Calculated properties

Crystal  Space group  Case  observed  Method  Remark  Result
bare C54-TiSi2(001)  -  reaction [C5H4N]* + Ru(tmm)(CO)3 → [C5H4N]Ru(tmm)(CO)2* + CO (Ru(tmm)(CO)3 = tricarbonyl(trimethylenemethane)ruthenium) at a full inhibitor layer of pyridine (bound by pyridine → C5H4N* + H*; 3.8 per nm²), less one molecule per cell,, 1.57 nm² cell  -  rev-vdW-DF2//r²SCAN+rVV10  not checked against measurements; a structure isn't fully relaxed; from a constrained structure, not a true saddle; the slab has a lower form; the true top may be higher  transition-state level, with the zero of energy at the separated reactants 1.92 eV; barrier height measured from the adsorbed state 2.49 eV
nickel monoaluminide(310) slab  No. 221  15.4 Å slab model cleaved across an interlayer gap of 0.90 Å, relaxed with (1×1) periodicity, each face ending in Ni and Al atoms  NiAl (CsCl structure (B2), Pm-3m): work function 4.81 eV ((110) face, photoemission low-energy cutoff)  r2SCAN meta-GGA  r2SCAN probably overstates the clean faces' magnetism  workfunction 4.33 eV
a-SiO2 with an OH site density of 4.1 sites/nm²  -  reaction O-[C3H9Si]* + MoCl5 → O-MoCl4* + [C3H9Si]Cl at a full inhibitor layer of (dimethylamino)trimethylsilane (bound by SiMe3(NMe2) + H* → SiC3H9* + C2H7N; 2.8 per nm²), 1.45 nm² slab cell, gas phase at 10 Pa  -  transition-state theory on optB88-vdW//r²SCAN+rVV10  not checked against measurements; one patch of a glass that a learned potential made; the slab has a lower form; with estimated vibrations  Arrhenius activation energy for reaction from the adsorbed state (400 °C) 1.58 eV; log10 k_fwd (k_fwd in s⁻¹, adsorbed reactant) at 400 °C 0.3; log10(k_rev/s⁻¹) at 400 °C 3.9; log10 of the reactive uptake coefficient at 400 °C -11.7
clean Si0.5Ge0.5(001)-(2×1) surface, pseudomorphically strained to Si (−2.0% strain)  -  reaction BH3(g) → BH2* + H* (dissociative adsorption) at the two atoms of one dimer (bare Ge and bare Ge), periodic surface cell, 2.36 nm²  -  RPBE//r²SCAN+rVV10  not checked against measurements; one random arrangement of the alloy  adsorption energy of the reactant before it reacts (negative values mean binding) -0.86 eV; E(product) − E(separated reactants) -0.78 eV
the gas-phase ion-pair formation e⁻ + AlMe(NH2)2 → Al(NH2)2⁺ + CH3⁻ + e⁻  -  -  -  CCSD(T)//ωB97X-D3(BJ)  not checked against measurements  thermochemical onset at 0 K 10.23 eV
amorphous HfO2 with 6.7 OH per nm²  -  surface Hf atom (bonded to 6 O, and to Cl of the adsorbate; 3.3 Å below the adsorbate-free surface's top heavy atom) beside intact adsorbed SiMe3Cl, coverage 0.84 per nm²  -  r²SCAN on r²SCAN+rVV10 geometries  one small patch, and a learned potential made the glass  ground-state QTAIM charge of Hf 2.60 e; Hf Bader charge (core-hole state, incl. hole charge) 2.74 e
glassy InGaZnO4  -  O atom (bonded to 1 In, 2 Ga and 1 Zn; 2.68 Å from the defect) at an O vacancy holding one H (charge +1; as H on metal; the missing O was bonded to 1 In, 1 Ga and 1 Zn; nearest metals Zn at 2.0 Å, Ga at 2.0 Å, In at 2.5 Å, Ga at 2.7 Å and Ga at 3.1 Å)  -  LAK on r²SCAN geometries  such values missed their lab check; a learned potential made the glass  ¹⁷O QCC (C_Q) -1.60 MHz
gaseous tris(methylcyclopentadienyl)scandium (Sc(MeCp)3)  -  Sc atom (bonded to 15 C), in the isolated-molecule limit  -  RPBE ΔSCF on r²SCAN+rVV10 geometries  its lab check passed, but lacked some of these elements; less sure for a transition metal in a compound  core-level Sc 2p3/2 binding-energy shift (relative to Sc bonded to 15 C in gaseous ScCp3) -0.35 eV
single W adatom on Cl-covered Ru(0001) (θ_Cl = 0.25 ML)  -  -  -  r²SCAN+rVV10  not checked against measurements; the adatom is metastable, as it's lower once it enters or rearranges the surface; it has partly or wholly broken a bond of the surface; the slab's magnetism may be an artefact; the added element's arrangement is assumed  ΔE_hop, easy direction 1.103 eV
transition state of the gas-phase reaction Hf(CH3O)(MeCp)2(CH3) + Si(NH2)4 → Hf(MeCp)2(CH3)(NH2) + Si(NH2)3(OCH3)  -  singlet path, step 2 of 2; second reactant: a molecular model of an amino group; surface modeled: silicon nitride  -  ωB97X-D3(BJ)  -  hafnium–oxygen distance for the bond that the reaction cleaves 2.96 angstrom; hafnium-oxygen bond order from Mayer analysis for the bond that the reaction breaks 0.08; silicon–nitrogen distance for the bond that the reaction cleaves 2.58 angstrom; silicon-nitrogen bond order from Mayer analysis for the bond that the reaction breaks 0.20; Hf–N distance (bond formed in the reaction) 2.14 angstrom; Hf-N Mayer bond order (bond formed by the reaction) 0.94
α-aluminum(III) oxide  No. 167  substitutional P impurity at the O site (P_O), neutral charge state, 1 unpaired electron, defect concentration 1 × 10²⁰ cm⁻³  -  r²SCAN + T-matrix and Boltzmann transport  this method missed its lab check; leaves out scattering by the defect's spin or reorientation  defect contribution to the mean phonon scattering rate at 2 THz 1.2 ns⁻¹; defect contribution to the mean phonon scattering rate at 3 THz 7.6 ns⁻¹; defect contribution to the mean phonon scattering rate at 4 THz 39 ns⁻¹; defect contribution to the mean phonon scattering rate at 6 THz 240 ns⁻¹; defect contribution to the mean phonon scattering rate at 8 THz 190 ns⁻¹; defect contribution to the mean phonon scattering rate at 12 THz 190 ns⁻¹
gas-phase dissociation AlMe2I → AlMeI + CH3  -  -  -  PBE0-D3(BJ)//ωB97X-D3(BJ)  not checked against measurements  bond dissociation energy (BDE) at 0 K 3.33 eV
reaction Ni(CO)4(g) + 2 SiH3N(CH3)2(g) → NiSi2(s) + 2 CH3NCH2(g) + 4 CO(g) + 4 H2(g)  -  -  -  ωB97M(2) with measured sublimation enthalpies and rev-vdW-DF2's formation energy of the solid  the same calculation in ωB97M-V missed its lab check  298 K reaction enthalpy 5.42 eV
elemental rhodium  No. 225  Cl at an interstitial site (Cl_i)  -  PBEsol + defect scattering theory  -  Δρ0/c in the dilute limit 4.69 μΩ cm per at.%
zb-GaN:Zr with Zr on 18.8% of cation sites and compensating cation vacancies on 6.25%  -  zero pressure, one Ga36Zr9N48 SQS  -  DFT (PBEsol)  not checked against measurements  cell length a 4.563 angstrom
Ru cluster with 2 atoms on Mo(110)  -  most stable configuration found, no reaction with the surface  -  r²SCAN+rVV10  this method missed its lab check  energy released per atom when isolated adatoms aggregate into the cluster (positive if exothermic) -0.01 eV; energy to remove one atom from the cluster as an isolated adatom -0.03 eV; energy per metal atom referenced to the bulk phase of the metal 0.48 eV; average binding energy per atom of the supported cluster, free-atom reference (positive = bound) 6.19 eV